Formula & Space group & System & Method & Remark & Result & experiment \\
\hline
HF + SiH(SiH$_3$)$_3$ → SiHF(SiH$_3$)$_2$ + SiH$_4$ (in water) & - & pure water as a continuum only, non-dissociated solutes at 1 mol/L & ωB97M-V/SMD//B3LYP-D4 & checked against only a few measurements; the continuum hydrates HF too weakly & ΔG of reaction (25 °C) -92.4 kJ mol⁻¹; electronic reaction energy -83.6 kJ mol⁻¹ & - \\
the reaction CH2NH* → CH2N* + H* on Al/Sc-terminated Al3Sc(111) & - & - & RPBE//rev-vdW-DF2 & not checked against measurements & reaction energy with each species adsorbed separately 0.11 eV & - \\
single S-for-Si substitution in the terminating Co/Si plane of CoSi(100) & - & S moves off-site on relaxation & rev-vdW-DF2 & this method missed its lab check on pure metals & impurity segregation energy, E(this site) − E(same site type 4.4 Å deep) -2.04 eV & - \\
gas-phase dissociative electron attachment e⁻ + SnH2(NMe2)2 → SnH2(NMe2)⁻ + NMe2 & - & - & r2SCAN-D4//ωB97X-D3(BJ) & not checked against measurements & 0 K thermochemical threshold energy 0.33 eV & - \\
zeta-niobium pentoxide & - & Ru incorporated on the Nb sublattice (Ru$_{\mathrm{Nb}}$) & r2SCAN with HSE06 band edges & less sure for a partly filled d or f shell; the host's gap is unsure & transition level ε(2−/3−) measured from the VBM 3.51 eV; transition level ε(2−/3−) measured down from the CBM 0.55 eV & - \\
CH2C(CH)O adsorbed on Ir(111) & - & - & rev-vdW-DF2 & this method missed its lab check & E$_{form}$ (ref. CH$_4$(g), H$_2$O(g), H$_2$(g)) 3.21 eV & - \\
α-cristobalite SiO$_2$(101) with 4.9 Q³ silanols/nm² & - & surface O atom (bonded to Si, and to Si of the adsorbate; level with the adsorbate-free surface's top heavy atom) beside the adsorbed product of the step O-H* + SiH2I2 → O-SiH2I* + HI, surface coverage 0.61 nm⁻² & PBEsol ΔSCF on r2SCAN+rVV10 geometries & its lab check passed, but had no case like this; the product may have lower forms & O 1s BE (vs. E$_{vac}$ of the adsorbate-free surface, one-point calibration to experiment) 538.05 eV; O 1s BE shift from the substrate signal 0.10 eV & - \\
an adatom of O on free-standing monolayer 1T-SnS2 & - & - & HSE & the same atoms are lower as another defect; such values missed their lab check & transition level ε(2+/0) measured from the VBM 0.43 eV; transition level ε(2+/0) measured down from the CBM 2.10 eV; defect level ε(+2/0) with respect to the vacuum level -7.01 eV & - \\
adsorbed SiI$_2$ on silicon-terminated MoSi$_2$(10$\bar{1}$1) (hexagonal polymorph) & - & - & rev-vdW-DF2 & the surface itself rearranges & minimum adsorbate–surface I–Si distance 2.79 Å; nearest-neighbour distance from adsorbate Si to surface Si 2.38 Å; minimum adsorbate–surface Si–Mo distance 2.49 Å; length of the longest I-Si bond within the adsorbed species 2.70 Å & - \\
SiH$_2$I$_2$/NiSi(111) adsorption system (Ni/Si-terminated, precovered with 2.6 Si atoms nm⁻²) & - & 1.16 nm² of surface per periodic cell & r2SCAN+rVV10//rev-vdW-DF2 & the same calculation in rev-vdW-DF2 missed its lab check on clean surfaces; an adsorbed state may be short-lived; it binds differently on the clean surface & change in adsorbate binding energy from the clean surface (positive = weakened, negative = strengthened) 0.12 eV & - \\
amorphous HfO2 with 6.7 OH per nm² & - & reaction OH* + MeSH → SMe* + H2O (MeSH = methanethiol), 1.19 nm² cell, gas at 10 Pa & transition-state theory on optB88-vdW//r2SCAN+rVV10 & not checked against measurements; one patch of a glass that a learned potential made; the product isn't quite the equation's; with estimated vibrations & E$_A$ (Arrhenius) for volatile product desorption at 250 °C 0.48 eV; log10(k$_{des}$/s⁻¹) of the gaseous product at 250 °C 12.4 & - \\
gas-phase reaction Ti(nBu)(NMe2)3 → TiH(NMe2)3 + C4H8 & - & C4H8: 1-butene & ωB97M-V//PBE0-D3(BJ) & not checked against measurements & molar enthalpy of reaction, Δ_rH_m, at 298 K 111.6 kJ mol⁻¹; reaction free energy at 298 K and 1 bar 60 kJ mol⁻¹; reaction free energy at 500 K and 1 bar 22 kJ mol⁻¹; reaction free energy at 700 K and 1 bar -15 kJ mol⁻¹ & - \\
[P(OH)$_4$]+ in water & - & tetrahedral geometry, singlet state & ωB97M-V/SMD//B3LYP-D4 with no outer waters & - & phosphorus–hydroxo Wiberg bond order (WBO) 0.87 & - \\
koutekite (Cu$_5$As$_2$) & - & with b the longest axis and c the shortest & r²SCAN & - & unit-cell edge length a 5.937 Å; lattice constant b 11.464 Å; unit-cell parameter c 5.521 Å & a = 5.977, b = 11.577, c = 5.491 Å (diffraction, on the paper's own axes) \\
alpha-Ga2O3 & R-3c & interstitial Mo & HSE & a lower state may be missing; the guest may have taken a host atom's site; this method missed its lab check on levels & full width at half maximum of the emission band at 300 K for hole capture at charge +3 0.68 eV & - \\
am-InGaZnO$_4$ & - & O atom (bonded to 1 In and 2 Ga; 3.32 Å from the defect) at an O vacancy (charge +2; the missing O was bonded to 2 In and 1 Zn; nearest metals In at 1.9 Å, In at 2.3 Å, Zn at 2.4 Å, Ga at 3.4 Å and Ga at 3.5 Å) & HSE06 on r2SCAN geometries & such values missed their lab check; a learned potential made the glass; includes a lasting rearrangement of the glass & C_Q (e²qQ/h) of ¹⁷O 5.59 MHz & - \\
bare Ru(0001) & - & Ga atom (bonded to 3 C, and to 3 Ru of the surface) of intact adsorbed GaEt3, coverage 0.99 per nm² & RPBE ΔSCF on r2SCAN+rVV10 geometries & its lab check passed, but had no case like this; its calibration, in a metal, may not carry over; at best metastable, as a reacted form is lower & Ga 2p3/2 core-level binding energy relative to E$_F$ (calibrated against one experimental peak) 1115.97 eV & - \\
a Si dangling bond (backed by three Si) near the interface of SiO2 on Si(001) (model 3) & - & 0.8 Å into the Si from interface 2, total charge 0, reaction: Si• + H2 → Si-H + H & r2SCAN+rVV10 & one path at one site in one model; the end was held apart, and is no minimum; the same calculation in HSE06 missed its lab check & reaction energy, ΔE 1.07 eV & - \\
SiCl overlayer on Rh(111) & - & 1.01 nm² of surface per periodic cell & optB88-vdW//rev-vdW-DF2 & - & mean energy of formation per adspecies at a surface density of 7.9 nm⁻², relative to SiH$_4$(g), HCl(g) and H$_2$(g) -2.79 eV; mean energy of formation per adspecies at a surface density of 8.9 nm⁻², relative to SiH$_4$(g), HCl(g) and H$_2$(g) -2.62 eV; mean energy of formation per adspecies at a surface density of 9.9 nm⁻², relative to SiH$_4$(g), HCl(g) and H$_2$(g) -2.35 eV & - \\
wurtzite aluminum nitride & - & Ta incorporated on the Al sublattice (Ta$_{\mathrm{Al}}$), most stable geometry for each charge state & r²SCAN & not checked against measurements & lowest principal value of the elastic dipole tensor for q = +2, E$_F$ = E$_{VBM}$ (positive = expansive) 3.9 eV; intermediate principal value of the elastic dipole tensor (positive = expansive) for charge state +2, Fermi level at the VBM 3.9 eV; largest principal value of the elastic dipole tensor in charge state +2 with the Fermi level at the VBM (positive for lattice expansion) 17.0 eV & - \\
polar orthorhombic (Pca21) HfO$_2$ with Y on 3.12% of the cation sites and Ta on 3.12% of the cation sites & - & all stresses relaxed to zero, one SQS model Hf$_{30}$YTaO$_{64}$, homogeneous (not domain-wall) switching with polar and spacer layers swapped & LDA & the same calculation in r2SCAN+rVV10 missed its lab check; another path to the same state is lower; real films switch at far lower fields & intrinsic coercive field for forward switching, from the steepest slope of the energy path 20.3 MV/cm; backward intrinsic coercive field (maximum-slope estimate from the switching path) 20.8 MV/cm & - \\
one HF molecule on free-standing graphene with a six-atom hole (one ring) whose 6 rim atoms are replaced by N & - & - & HSE06-D3(BJ) on r2SCAN+rVV10 geometries & r2SCAN+rVV10 missed its lab check on the few such cases measured; partly strain, at r2SCAN+rVV10's lattice constant; only a gas that has settled in a well meets a barrier & energy of the penetration transition state with respect to the free gas -0.094 eV & - \\
gas-phase reaction BiMe2(NH2) → BiMe2 + NH2 & - & - & CCSD(T)//PBE0-D3(BJ) & not checked against measurements & BDE at 298 K 233.2 kJ mol⁻¹ & - \\
aqueous half-reaction [Fe(C2H3N3)(H2O)5]³⁺ + e⁻ ⇌ [Fe(C2H3N3)(H2O)5]²⁺ & - & ligand, in any protonation state: 1,2,4-triazole & ωB97M-V/SMD//B3LYP-D4 with no outer waters and a literature proton hydration energy & this method missed its lab check; the method's mean absolute error on like measurements is 0.49 V & standard electrode potential vs SHE 1.97 V & - \\